DFT results

- HfZr3STe7 (space group P3m1), Y substituting for Hf, 1 in 4: MACE-MPA-0 (machine-learned potential) (remark: doubtful: it includes the strain energy of another functional's geometry) substitution energy E_sub -0.5 eV
- La4RuCu3 (space group Pmm2): SG4 E_f -0.1 eV atom⁻¹
- monoclinic CdCl2O2Pb2 (space group C2/m): r2SCAN+rVV10 cell parameter a 12.33 angstrom, b-axis lattice constant 3.814 angstrom, length of lattice vector c 7.674 angstrom, density 6.957 g/cc, avg. NN distance rNN 2.367 angstrom, lattice angle β of the conventional cell 123.6 °; vs lab value: a = 12.392, b = 3.804, c = 7.658 Å (on the paper's own axes)
- monoclinic CaGePt (space group P21/c): r2SCAN meta-GGA mean atomic volume 21 Å³ per atom; vs lab value: CaGePt (Pnma): volume = 19.59 Å³/atom (diffraction)